compound	symmetry	system	theory	result	lab value
SiGe	P3m1	P = 2 GPa	GW (G0W0 from PBE)	calculated Eg^dir 1.098 eV	-
marcasite-type RuAs2	Pnnm	-	PET-OMAD-S (machine-learned potential)	cell volume per atom 16.6 Å³/atom	volume 16.61 Å³/atom (diffraction)
TiVO₄	I4̄m2	-	PBEsol	cell volume per atom 11.0 Å³/atom	-
bcc elemental iron	Im3̄m	-	r2SCAN	magnetic moment per atom 2.67 μB/atom	saturation moment per atom 2.22 μB (magnetization)
Sn2CdSeTe2	P3m1	on the lattice of Sn2GeSeTe2	PBEsol	bulk modulus B0 54 GPa	-
zinc telluride	-	-	PBE	calculated Eg^dir 1.072 eV	band gap 2.25 eV (cubic, 300 K)
GeSi₂N₄	Cc	-	PBE+D3(BJ)	calculated Eg^dir 3.382 eV	-
WMo₃Te₈	Pmm2	-2% biaxial strain parallel to (010)	r2SCAN+rVV10	cell volume per atom 25.0 Å³/atom	-